Computed values

Crystal  Space group  Case  measured  Theory  Remark  Result
TaFeSr2O6  Fm-3m  -  TaFeSr2O6 (alloy, Pnma): band gap = 2.08 eV (nanostructure, diffuse reflectance)  r2SCANh  not the ground state  theoretical maximum gap around the Fermi energy 2.358 eV; theoretical gap between the highest occupied and lowest unoccupied levels 2.358 eV; largest local magnetic moment (spin contribution) 4.161 μ_B
AgKRbP  Amm2  substitutional Cs impurity at the Rb site, 1/8 substitution  -  DFT (LDA)  -  theoretical maximum gap around the Fermi energy 0.975 eV; theoretical gap between the highest occupied and lowest unoccupied levels 0.975 eV
CrRbS2O8  P-3  substitutional P impurity at the O site (4-fold site), 1/24 substitution  -  DFT (r2SCAN)  doubtful  theoretical maximum gap around the Fermi energy 1.376 eV
rhodium tribromide  -  substitutional Te impurity at the Br site in a sheet, 1/24 substitution  -  DFT (r2SCAN)  -  theoretical maximum gap around the Fermi energy 1.048 eV; theoretical gap between the highest occupied and lowest unoccupied levels 1.048 eV